Calculated properties

Mg₂Ag₃Zn in No. 65 | r2SCAN | single-crystal elastic constant C11 141 GPa | single-crystal elastic constant C12 24.5 GPa | single-crystal elastic constant C13 66.8 GPa | single-crystal elastic constant C22 135 GPa | single-crystal elastic constant C23 74.3 GPa | single-crystal elastic constant C33 98.5 GPa
Ca6Mg2N in Fm-3m | r2SCAN | single-crystal elastic constant C11 36.9 GPa | single-crystal elastic constant C12 24.1 GPa | single-crystal elastic constant C44 26.0 GPa
C6H14N4S2 in P-1 | r2SCAN+rVV10 | incompressibility 13 GPa
Ca₅(O₂)(PO₄)₃ in No. 176 | r2SCAN | calculated band gap Eg of the nonmetallic spin channel 5.86 eV
Ba2AgZn3Sn4 in P-4m2 | r2SCAN | G-modulus 24.5 GPa | modulus of elasticity in tension 63.4 GPa | Poisson ratio (ν) 0.29 | volumetric mass density 6.76 g/cm^3 | bulk modulus −V(∂P/∂V) 51.1 GPa | universal elastic anisotropy index 0.11
Ca4SiBr4 in C2/m | r2SCAN+rVV10 | Bader volume averaged over Ca sites 14.8 Å3 | Bader volume averaged over Si sites 44.6 Å3 | Bader volume averaged over Br sites 41.0 Å3
C18H30Ni2O24Zn in C2 | r2SCAN+U+rVV10 | electron band mass 45.00 m_0
TlCaYCl₆ in No. 163 | r2SCAN+rVV10 | ⟨q_Bader⟩(Tl) 0.80 e | ⟨q_Bader⟩(Ca) 1.60 e | ⟨q_Bader⟩(Y) 2.18 e | ⟨q_Bader⟩(Cl) -0.76 e
BaBiSe₃ in No. 12 | HSE06 | calculated electronic band gap 1.38 eV [experiment: BaBiSe3 (orthorhombic BaBiSe3 type, P212121): band gap 0.9 eV (powder, 300 K, diffuse reflectance)]
Sc2CuZn16 in R3m | r2SCAN | ⟨q_Bader⟩(Sc) 1.53 e | ⟨q_Bader⟩(Cu) -0.28 e | ⟨q_Bader⟩(Zn) -0.17 e
Zr₂PdGa₈ in No. 123 | r2SCAN | ε2^inter(3 eV) 21 | ε2^inter(5 eV) 11
MgHf₄SnC₂ in No. 187 | r2SCAN | single-crystal elastic constant C11 264 GPa | single-crystal elastic constant C12 70.7 GPa | single-crystal elastic constant C13 53.5 GPa | single-crystal elastic constant C33 226 GPa | single-crystal elastic constant C44 56.3 GPa
La₂Pd₃AgAl₄ in No. 115 | r2SCAN | reflectance at 450 nm 54 % | reflectance at 550 nm 57 % | reflectance at 633 nm 65 % | reflectance at 650 nm 66 %
CdGaAlSe₃S in No. 1 | r2SCAN+rVV10 | ΔHf -0.88 eV/atom
Ti5Mn4In in P4/mmm | r2SCAN | reflectance at 450 nm 51 % | reflectance at 550 nm 53 % | reflectance at 633 nm 53 % | reflectance at 650 nm 53 %
ScHf₃Ru₄ in No. 47 | r2SCAN (remark: metallic, and in good metals electrons carry most of the heat) | bulk/shear modulus ratio 1.94 | longitudinal sound velocity vL 5.21 km s⁻¹ | S-wave velocity VS 2.88 km s⁻¹ | mean acoustic wave velocity 3.21 km s⁻¹ | Debye temperature TD 374 K | κph,min 0.93 W/mK
Ba2UTiTe7 in Pnma | r2SCAN+rVV10 | electronic density of states at the Fermi level N(EF) 0.30 per eV per atom
Mg2CoF6 in R3 | r2SCAN+U | G-modulus 35.7 GPa | modulus of elasticity in tension 90.9 GPa | Poisson ratio (ν) 0.27 | volumetric mass density 3.42 g/cm^3 | bulk modulus −V(∂P/∂V) 66.9 GPa | universal elastic anisotropy index 0.09
Na₂LaSbS₄ in No. 74 | r2SCAN | Bader volume averaged over Na sites 9.7 Å3 | Bader volume averaged over La sites 20.9 Å3 | Bader volume averaged over Sb sites 20.6 Å3 | Bader volume averaged over S sites 33.2 Å3
RhInBi in No. 216 | r2SCAN | incompressibility 99 GPa
PuHBrCl in No. 160 | r2SCAN+rVV10 | VBM-referenced center of mass of the occupied Br 4p partial DOS -3.43 eV | Cl 3p PDOS per atom integrated over occupied states 5.3 | VBM-referenced center of mass of the occupied Cl 3p partial DOS -4.38 eV
RhPt2Ge3 in R-3c | r2SCAN | C_abs/V of a small sphere in water (400–700 nm) 17 μm²/μm³ | C_abs/V of a small sphere in water (700–1350 nm) 7.3 μm²/μm³
Rb3CaMg2Br9 in P-3m1 | r2SCAN+rVV10 | energy separation between the two highest valence bands 0.00 eV
BaSc₂Sn₂O in No. 123 | r2SCAN | colour parameter L* 71 | a* coordinate in CIELAB color space -3 | color parameter b* 4 | CIELAB chroma C* 5